LaRe₄P₁₂ (space group No. 204) was studied in r2SCAN meta-GGA, where its max. atomic moment equals 0.69 μB, its saturation magnetisation μ_0M_s equals 0.19 T, its magnitude of the spin polarization at the Fermi level equals 80 % and its magnetic energy difference ΔE = E_other − E_FM (lowest-energy other order) equals 48 meV per magnetic atom.
Cu4B12S7 (space group I212121) was studied in r2SCANh, where its net magnetization equals 0.0 μB per atom.
cubic Laves phase EuRh₂ was studied in r2SCAN meta-GGA, where its net magnetization equals 2.1 μB per atom.
ScPtBi (space group F-43m) was studied in the RPA on formation and cohesion (on PBEsol's orbitals), where its formation energy E_f at the RPA level equals -1.01 eV/atom.
Within r2SCAN meta-GGA, CsCl-type TiCo (non-spin-polarized) is found to have a density ρ of 6.90 g/cc, an atomization energy per atom of 4.95 eV/atom and a total DOS at the Fermi energy of 1.41 per eV per atom.
VCr₃N (space group No. 123) was studied in r2SCAN meta-GGA, where its max. atomic moment equals 2.17 μB, its saturation magnetisation μ_0M_s equals 0.33 T and its magnitude of the spin polarization at the Fermi level equals 19 %.
Within r2SCAN meta-GGA, RbCoS₂ (space group No. 122) is found to have a max. atomic moment of 1.77 μB, a saturation magnetisation μ_0M_s of 0.00 T, a magnitude of the spin polarization at the Fermi level of 0.0 % and a magnetic energy difference ΔE = E_other − E_FM (lowest-energy other order) of -148 meV per magnetic atom.
TlInS₂-II was studied in r2SCAN+rVV10, where its V/N equals 24 Å^3/atom. When it is measured, the volume is 23.39 Å³/atom (diffraction).
SrCaMg₂Si₂ (space group No. 26) was studied in HSE06 hybrid DFT, where its theoretical minimum direct energy gap equals 0.35 eV.
Within r2SCAN meta-GGA, TiCu₂ (space group No. 139) is found to have a net magnetization of 0.0 μB per atom.
Within r2SCAN+U+V (U and V by linear response), RbCuCl₃ (space group No. 140) (element: Cu) is found to have an energy gap at the r²SCAN+U+V level of 1.82 eV.
SrHgHf₂O₆ (space group No. 155) was studied in DFT (PBE), where its V/N equals 14 Å^3/atom.